Calculated properties

Experiment gives Ni5Zr (F-43m) a formation enthalpy of -209.9 kJ/mol, or -0.3625 eV/atom (powder, calorimetry). We ran DFT (PBE) on Ni5Zr (F-43m) (remark: doubtful: it includes the strain energy of another functional's geometry) and found that its heat of formation is -0.3 eV/atom.
We ran DFT (PBE) on Al2Co2Ti (I4/mmm) and found that its density of states N(E) averaged over approximately EF ± 0.2 eV is 0.880 states/eV per atom, its degree of spin polarisation around EF is -21.42 %, its isotropic shear modulus μ (Hill approximation) is 67.58 GPa, its polycrystalline Young's modulus (Hill) is 174.8 GPa, its elastic stiffness constant C11 is 218.7 GPa and its elastic stiffness constant C12 is 74.05 GPa.
When AgPtW6 (Pm-3) is calculated with EAM (force field), the atomic volume is 17 A^3/atom.
When C16 NiZr2 (-0.8% biaxial strain in the (001) plane) is calculated with DFT (PBE), the ε⊥ (normal to the (001) plane) is 0.932 %.
When SiIn (Fm-3m) is calculated with PET-MAD-S 1.6 (machine-learned potential), the energy relative to the I-4m2 phase is 15.36 meV/atom.
In experiments on SiC (F-43m), the formation enthalpy is -62.7 kJ/mol (3C, 298 K). We ran rVV10 on 3C-silicon carbide (F-43m) and found that its heat of formation is -0.3 eV/atom.
When InSc7N8 (C2/m) (-0.5% biaxial strain in the (010) plane) is calculated with DFT (PBEsol), the mh* (harmonic average over directions) is 0.391 m₀.
When Bi3Eu (P4/mmm) (-0.75% biaxial strain in the (001) plane) is calculated with AM05+U, the magnetic moment is 0.0 μB per atom.
When Cu4NH (P-43m) (-2.4% biaxial strain in the (001) plane) is calculated with PET-OMat-S (machine-learned potential) (remark: without LO-TO splitting), the highest phonon wavenumber at q = 0 (without LO–TO splitting) is 1254 cm⁻¹.
When Sr2H2ClBr (P4mm) (+1.6% uniaxial strain along [100]) is calculated with DFT-LDA, the calculated lowest direct band-gap energy E_dir is 3.693 eV.
When SnZrSrPbO6 (P4/mmm) (at 7.5 GPa) is calculated with DFT (PBEsol), the length of lattice vector a is 4.055 Å, the unit-cell edge length c is 16.14 Å, the density ρ is 7.521 g/cm³, the mean nearest-neighbour distance is 2.181 Å, the minimum first-shell distance around Zr is 2.028 Å and the distance from Zr to its farthest first-shell neighbor is 2.054 Å.
When ScBP2 (P-3m1) (at 2.5 GPa) is calculated with AM05, the density of states N(E) averaged over approximately EF ± 0.2 eV is 0.272 states/eV per atom.
When AlScN2 (P3m1) is calculated with DFT (PBEsol), the heat of formation is -1.6 eV/atom.
In experiments on Co (Fm-3m), the saturation moment per atom is 1.7 μB (close-packed cubic). We ran revPBE on face-centered cubic cobalt and found that its magnetic moment is 1.7 μB per atom.
We ran DFT (PBEsol) on M′-type neodymium tantalate (-2% biaxial strain in the (010) plane) and found that its magnetic moment is 0.5 μB per atom.
We ran PET-OMAD-S (machine-learned potential) on Ga6P3As2Sb (P3m1) and found that its elastic stiffness constant C44 is 30.43 GPa, its VRH Poisson's ratio is 0.271, its theoretical Vickers hardness (Hv, empirical model) is 5.383 GPa, its longitudinal sound velocity vl (polycrystalline) is 4.823 km/s, its transverse elastic wave velocity in the polycrystal is 2.705 km/s and its θD from the mean sound velocity is 318.7 K.